Simulation summary

| Formula | Symmetry | Case | Method | Result | experiment |
|---|---|---|---|---|---|
| NiMnS2 | P63mc, #186 | element: Ni | r2SCAN+U+V (U and V by linear response) | band gap by r2SCAN+U+V 2.15 eV | - |
| Na2BeB2O5 | C2/c, #15 | - | PBEsol | volume 10 Å³ per atom | volume 10.51 Å³/atom (293 K, diffraction) |
| HfFeSi | Pnma, #62 | - | r2SCAN | magnetic moment 0.7 μB per atom | - |
| chalcopyrite CuFeSe2 | - | - | r2SCAN | largest altermagnetic splitting 0.18 eV; lead of the best altermagnetic order over the best other 58.6 meV per magnetic atom | - |